Computed values

Heusler TiCo2Sn (Fm-3m) was studied in MACE-MPA-0 (machine-learned potential), where its volume equals 13.9 Å³/atom. In the lab, it shows a volume of 13.96 Å³/atom (diffraction).